HSEsol gives rhombohedral Ce2SrPbO6 [R3] a theoretical band gap of 3.55 eV.

HSE06@PBE gives monoclinic ZnSiSe3 [Cm] a theoretical band gap of 1.18 eV.

GW (G0W0 from PBE) predicts that orthorhombic SnHfO4 [Cmmm] (in the unit cell of SnGeO4) has a theoretical band gap of 4.88 eV.

HSE06 predicts that In6PNAs2Sb2 [Cm] (+3.6% shear strain between [100] and [010]) has a theoretical band gap of 0.00 eV.

LDA predicts that orthorhombic ordered GeS0.5Se0.5 [Amm2] has a theoretical band gap of 0.35 eV. As measured, GeS0.5Se0.5 (alloy, Pnma) has a band gap of 1.28 eV (optical absorption).

PBE gives tetragonal zirconium(IV) oxide (shear strain of +2.25% between the [110] and [001] directions) a theoretical band gap of 3.99 eV. As measured, unstrained ZrO2 (tetragonal, P42/nmc) has a band gap of 5.8 eV.

rSCAN gives SiO2 [C2221] a theoretical band gap of 6.34 eV. Measurements on SiO2 (hexagonal, P3121) find a band gap of 8.9 eV (direct).

SCAN predicts that zinc blende boron monoarsenide (under biaxial strain of +0.5% in the (001) plane) has a theoretical band gap of 1.30 eV. Experiment gives unstrained BAs (cubic (zinc blende), F-43m) a band gap of 1.82 eV (single crystal, 300 K, UV-visible absorption).

RPBE gives rock salt zinc monoxide a theoretical band gap of 0.84 eV. Experiment gives ZnO (wurtzite, P63mc) a band gap of 3.2 eV.

PBEsol gives TiSn3O8 [I-42m] a theoretical band gap of 1.89 eV.

PBEsol predicts that rhombohedral MgScGaO4 [R3m] (under biaxial strain of -1.5% in the (0001) plane) has a theoretical band gap of 3.32 eV.

GW (G0W0 from PBE) predicts that 3C-carborundum (under biaxial strain of -3% in the (001) plane) has a theoretical band gap of 1.94 eV. Measurements on unstrained SiC (cubic 3C zincblende, F-43m) find a band gap of 2.4 eV.